zinc-blende InP [F-43m], -1% biaxial strain in the (001) plane by GFN1-xTB (tight binding) -> volume per atom 26.5 A^3/atom [experiment: unstrained InP (F-43m): volume 25.41 Å³/atom (diffraction)]
SrPSe3 [P21/c], +0.75% biaxial strain in the (001) plane by PBE -> volume per atom 28.0 A^3/atom [experiment: unstrained SrPSe3 (P21/c): volume 26.68 Å³/atom (diffraction)]
Mo3CrN4 [P-6m2], +1.6% biaxial strain in the (0001) plane by PBE -> volume per atom 9.8 A^3/atom
MgZn5O6 [Cm], uniaxial strain ε = -2% along [100] by rigid-ion Morse (force field) -> volume per atom 11.6 A^3/atom
6H-zinc monosulfide, biaxially strained by +0.8% in the (0001) plane by Stillinger-Weber (force field) -> volume per atom 19.9 A^3/atom [experiment: unstrained ZnS (8-layer polytype, P63mc): volume 19.71 Å³/atom (diffraction)]
TlBi [R-3m] by PBEsol -> volume per atom 29.8 A^3/atom
Pd3Bi2AlI2 [I-4m2] by PBE+D3(BJ) -> volume per atom 24.5 A^3/atom
Sb4SeTe5 [Cm], at 8 gigapascals by PBE+D3(BJ) -> volume per atom 25.7 A^3/atom
trinickel aluminide [Pmmn] by MACE-MPA-0 (machine-learned potential) -> volume per atom 11.4 A^3/atom
Ba2ScTaO6 [P4/mmm] by r2SCAN -> volume per atom 14.0 A^3/atom
calcite-type indium(III) borate by PBEsol -> volume per atom 10.5 A^3/atom [experiment: volume 10.36 Å³/atom (296 K, diffraction)]
HfTiNbN3 [P-3m1], -1.5% uniaxial strain along [0001] by r2SCAN -> volume per atom 10.6 A^3/atom
PbZrS3 [Pnma], biaxially strained by -2.4% in the (010) plane by PET-OMAD-S (machine-learned potential) -> volume per atom 22.3 A^3/atom [experiment: unstrained PbZrS3 (Pnma): volume 23.63 Å³/atom (diffraction)]
SnGeO4 [Cmmm] by LAK -> volume per atom 10.9 A^3/atom
SrHgBr3 [R3c] by vdW-DF-C09 -> volume per atom 33.9 A^3/atom
TlMn4Ni3O12 [Im-3] by PBE+U -> volume per atom 10.2 A^3/atom